Computed values

When LaTl2BiSe4 (lanthanum thallium bismuth selenide) (space group P2/m) is calculated with hybrid DFT (HSE06), the theoretical VBM–CBM gap is 1.1 eV. We ran hybrid DFT (HSE06) on CoC4N6 (space group Pnnm) and found that its theoretical largest Eg near the Fermi energy is 3.991 eV, its theoretical energy separation between the highest filled and lowest empty states is 3.991 eV and its maximum spin magnetic moment on a single atom is 0.913 μB. Measurements on it find an ordered moment of 2.67 μB (for Co, neutron powder diffraction).